Computed values

* HgYCsSe3 in Cmcm, #63: DFT (PBEsol) hole mass (harmonic mean over directions) 0.396 m_e
* willemite-II Si3N4, V_Si^{×} center, 28-atom cell: DFT-LDA net spin moment of the cell 4 μB, largest spin moment on one atom 0.427 μB
* SnGeO4 in Cmmm, (100) surface, 9.7 Å film: DFT (PBE) (remark: doubtful: it includes the strain energy of another functional's geometry) surface energy 1.05 J/m²
* PtZrS2Se2 in Pm, #6, 2D sheet, 2 layers: PBE+D3(BJ) (remark: doubtful) electron affinity 4.85 eV
* NiRhAs (100) surface in P4/nmm, #129, 5.3 Å film: DFT (PBEsol) work function 4.95 eV
* WGeSi in I4mm, #107, V_W^{×} center, 27-atom cell, from the pure elements: DFT-LDA (remark: doubtful: it includes the strain energy of another functional's geometry) formation energy 2.45 eV
* SnSSe in P2/m, Te substituting for Se, 1 in 8: r2SCAN+D3(BJ) substitution energy 0.62 eV
* ordered In0.5Ga0.5Sb in Pmn2_1, #31: DFT (PBE) (remark: doubtful: it includes the strain energy of another functional's geometry) formation energy -0.11 eV per atom
* Zn3CdSe2Te2 in Cmm2, #35: PET-OMAD-S (machine-learned potential) formation energy -0.49 eV per atom
* ordered NiP0.5As0.5 (11-20) surface in P-6m2, #187, 7.0 Å film: DFT-LDA density of states within about 0.2 eV of the Fermi level 0.597 states/eV per atom
* Ag2Na2STe in P4mm, #99: PET-MAD-S 1.6 (machine-learned potential) highest zone-centre vibration of the computed cell 202.8 cm⁻¹
* Sc2CSe (11-20) surface in R-3m, #166, 7.0 Å film: DFT (PBEsol) ionization energy 4.03 eV
* ordered Ga0.5Al1.5O3 in R3, #146, Sn_Al center (site 2 of 3), 8.33% Sn: r2SCAN0 calculated widest gap near the Fermi level 4.254 eV, calculated gap between filled and empty levels 1.831 eV, net spin moment of the cell 0.999 μB, largest spin moment on one atom 0.368 μB; vs measured: Ga0.5Al1.5O3 (alloy, R-3c): band gap = 7.88 eV (film, XPS energy-loss onset)
* InCu2LaO4 (010) surface in C2/m, #12, 3.6 Å film: r2SCAN meta-GGA electron affinity 2.91 eV
* RbO3Br (11-20) surface in R3m, #160, 12.3 Å film: DFT (PBEsol) surface energy 0.17 J/m²
* Sn2Mg2As3 (11-20) surface in R3m, #160, 6.1 Å film: DFT (PBEsol) (remark: doubtful: it includes the strain energy of another functional's geometry) surface energy 0.63 J/m²
* HgCdMgTe3 in Imm2, #44, V_Hg^{×} center, 30-atom cell, from the pure elements: r2SCAN meta-GGA formation energy 2.27 eV
* GdSb in Fm-3m, #225, Gd_i^{×} center, 32-atom cell, Sb-rich: PET-OMat-S (machine-learned potential) formation energy 5.02 eV
* ZnCd3S2Se2 (11-20) surface in R3m, #160, 6.2 Å film: DFT (PBEsol) mean distance to the nearest neighbour 2.450 Å, distance between the film's outermost nuclei 4.749 Å, shortest distance between two atoms 2.252 Å
* In3PAsSb (010) surface in Imm2, #44, 8.9 Å film: DFT (PBEsol) calculated band gap 0.58 eV
* AgAu2 (0001) surface in P-3m1, #164, 7.0 Å film: r2SCAN meta-GGA density of states within about 0.2 eV of the Fermi level 0.279 states/eV per atom
* corundum-type In2O3 (0001) surface, 9.7 Å film: DFT (PBEsol) calculated band gap 1.45 eV; vs measured: bulk In2O3 (corundum type, R-3c): band gap = 3.0 eV (approximate)
* L12 Co3Al: EAM (force field) shear modulus (Hill average) 42.08 GPa, Young's modulus (Hill average) 114.2 GPa, energy of mixing from Al and Co in the Fm-3m structure 12.04 meV/atom, Poisson's ratio (Hill average) 0.357
* SnPbGe2 in P3m1, (11-20) surface, 6.7 Å film: PBE+D3(BJ) work function 4.68 eV
* rocksalt HfN in Fm-3m, #225, C_N center, 1 in 16: RPBE (remark: doubtful: it includes the strain energy of another functional's geometry) substitution energy 0.61 eV
* TaYO4 in I-4m2, #119, V_O^{×} center (next to 1 Ta and 2 Y), 30-atom cell, from the pure elements: MACE-MPA-0 (machine-learned potential) formation energy 6.28 eV
* ZrHfS2Te2 in Pm, #6: r2SCAN+D3(BJ) density of states within about 0.4 eV of the Fermi level 0.194 states/eV per atom
* SnF4 in I4/mmm, #139, O_F center (1-fold site), under +0.8% of biaxial strain in the (001) plane, 25% O: rev-vdW-DF2 net spin moment of the cell 1 μB
* Al4Ga5InSb10 in Pm, #6: DFT (PBEsol) volume 29.4 Å³ per atom
* Al2Ga2SbAs3 in Fmm2, #42: DFT (PBE) calculated band gap 0.55 eV
* GaInSSe in R3m, #160, 2D sheet, 1 layer: PBE+D3(BJ) (remark: doubtful) electron affinity 3.99 eV
* Ca3TiCBi2 in P-6m2, #187, Ge_Bi center, 1 in 8: DFT (PBE) lattice constant a 3.705 Å, lattice constant c 15.21 Å, mean distance from the doped site to its 12 nearest neighbours 3.457 Å, change in volume per atom -1.491 %